{"compound": "WN", "space_group": "P-62m", "method": "SCAN", "computed bandgap energy [eV]": 0.00}
{"compound": "rubidium hydrosulfide", "space_group": "P2₁/m", "system": "+1.5% (010) biaxial strain", "method": "PBEsol+SOC", "computed bandgap energy [eV]": 2.94}
{"compound": "germanium disulfide", "space_group": "P2₁/c", "method": "HSE06+D3(BJ)", "computed bandgap energy [eV]": 3.31, "expt.": "GeS2 (phase not stated): band gap = 3.4 eV"}
{"compound": "WV₃C₄", "space_group": "Amm2", "method": "HSE06", "E_f [eV/atom]": 0.15}
{"compound": "Si₂CGe", "space_group": "P3m1", "system": "+2.4% biaxial (0001) strain at constant perpendicular cell length", "method": "HSE06", "DOS near EF (about ±0.2 eV) [states/eV per atom]": 0.107}
{"compound": "NaCsTe", "space_group": "F4̄3m", "method": "AK13", "average electron effective mass [m0]": 1.05}
{"compound": "SiSn", "space_group": "Cm", "system": "at a pressure of 1.5 GPa", "method": "PET-OMat-S (machine-learned potential)", "remark": "without LO-TO splitting", "highest-frequency Γ mode without LO–TO splitting [1/cm]": 451}
{"compound": "L12 FePt₃", "method": "PBEsol", "remark": "not the ground state; without LO-TO splitting", "highest-frequency Γ mode without LO–TO splitting [1/cm]": 194}
{"compound": "weberite-type La₃TaO₇", "space_group": "Cmcm", "system": "under uniaxial strain of -1% in the [100] direction", "method": "r²SCAN", "E_strained − E_unstrained [meV/atom]": 0.825, "σ (uniaxial, tension positive) [GPa]": -1.757}
{"compound": "Mg3GaN", "space_group": "Pm-3m", "method": "OFR2", "volume per atom [Å^3/atom]": 15.2}
{"compound": "KAlS₂", "space_group": "I4̄m2", "method": "OFR2", "average electron effective mass [m0]": 0.42}
{"compound": "ottemannite tin sesquisulfide", "space_group": "Pnma", "system": "-0.5% (001) biaxial strain", "method": "LDA", "volume per atom [Å^3/atom]": 22.0, "expt.": "unstrained Sn2S3 (Pnma): volume = 23.34 Å³/atom (diffraction)"}
{"compound": "LiCu6In", "space_group": "P-6m2", "method": "r²SCAN", "E_f [eV/atom]": 0.00}
{"compound": "RbK₂ReO₄", "space_group": "I4̄", "system": "-0.8% (001) biaxial strain", "method": "HSE06", "strain along the (001) plane normal [%]": 1.368}
{"compound": "TaAlC₂", "space_group": "P4/mmm", "method": "HSE06", "computed bandgap energy [eV]": 0.00}
{"compound": "MoPt2", "space_group": "Immm", "system": "-1.6% biaxial strain in the (100) plane", "method": "HISS", "computed bandgap energy [eV]": 0.00}